First-principles data

ordered In1.5Ga0.5NAs (space group #6); SevenNet-l3i5 (machine-learned potential); mean atomic volume 20.1 Å³ per atom
ordered Ta0.8Nb0.2C (space group #12); DFT-PBE; electronic density of states near the Fermi level (within about 0.4 eV) 0.328 states/eV per atom
TaSTe (space group #160), 2D sheet, 1 ML; r²SCAN+D3(BJ); electronic density of states near the Fermi level (within about 0.2 eV) 0.951 states/eV per atom
GeSi5(11-20) surface (space group #156), 7.8 Å thick hydrogen-passivated film; revTPSS; ionization potential (IP) 4.79 eV
diamond cubic silicon; DFT (r2SCAN); mean atomic volume 20.1 Å³ per atom [expt.: volume 20.02 Å³/atom (diffraction)]
Sn3SiC4 (space group P-43m); DFT-PBE; cell length a 4.902 angstrom
InGaScAlO6 (space group #146); MACE-MPA-0 (machine-learned potential); mean atomic volume 10.8 Å³ per atom
ordered AlP0.2As0.8(11-20) surface (space group #160), 8.0-Å-thick slab; PBE+D3(BJ); ionization potential (IP) 5.53 eV
TaTi3Si4 (space group #47), neutral Ti vacancy defect (VTi) (site 1 of 3), 32-atom supercell, elemental reference states; DFT-PBE; defect formation energy 1.99 eV
PbF4 (space group I4/mmm); r²SCAN+D3(BJ); cell length a 4.285 angstrom; density 6.534 g/cc; mean nearest-neighbour distance 2.039 angstrom; mean interlayer d-spacing 3.920 angstrom [expt.: a = 4.247, c = 8.028 Å, density 6.7 g/cm³ (tetragonal, 298 K)]
ordered W0.5Mo0.5(100) surface (space group #65), 6.3-Å-thick slab; DFT-PBEsol; E_surf 3.95 J m-2
zinc-blende GaP (space group F-43m); PET-MAD-S 1.6 (machine-learned potential); mean atomic volume 20.2 Å³ per atom [expt.: volume 20.24 Å³/atom (diffraction)]
CuAlSnO4 (space group #74), neutral antisite Sn on the Cu sublattice (SnCu), cell size N_atoms = 28; DFT-PBE (remark: doubtful); electronic density of states near the Fermi level (within about 0.4 eV) 0.244 states/eV per atom
chromium vanadate(110) surface (space group #109), 4.6-Å-thick slab; DFT-PBE; total magnetic moment per atom 0.50 Bohr magnetons per atom
MoSeTe (space group #160), 2D sheet, 1 ML; DFT (LDA); calculated bandgap energy 1.34 eV
SnPtS4 (space group #10); GLLB-SC (remark: doubtful); electron effective mass 0.48 m_0
ordered K0.5Na1.5Se (space group #12); SevenNet-0 (machine-learned potential); mean atomic volume 30.4 Å³ per atom
ZrWN2 (space group P3), neutral Zr vacancy (6-fold site), 36-atom cell; DFT-PBEsol; calculated energy of the lowest unoccupied state relative to the highest occupied state 0.000 eV
PtSeTe, neutral Se vacancy defect (VSe) (site 1 of 3) in a sheet, cell size N_atoms = 36; DFT-PBE (remark: doubtful); vacuum work function 5.04 eV
PdNi (space group #187); DFT-PBEsol; bulk modulus K 206 GPa
HfZrBr2Cl6 (space group P1); PET-OMAD-S+D3(BJ) (machine-learned potential); VRH shear modulus G 7.89 GPa; Hill-averaged Young's modulus 19.89 GPa; maximum phonon frequency at Γ (simulation cell) 392.4 1/cm; energy of mixing ΔE_mix (reference states: HfZrCl8 and HfZrBr8, both in space group P2) 1.021 meV per atom
RuNiAl2 (space group P4/mmm), (110) surface, 4.2 Å film; DFT (r2SCAN); E_surf 2.27 J m-2
zinc-blende gallium nitride(110) surface (space group #216), 4.8-Å-thick slab; DFT-PBE (remark: doubtful: it includes the strain energy of another functional's geometry); E_surf 1.88 J m-2
mercury, (101) thin film, about 12 Å thick, with cadmium in place of the outermost mercury; WC; vacuum work function 4.25 eV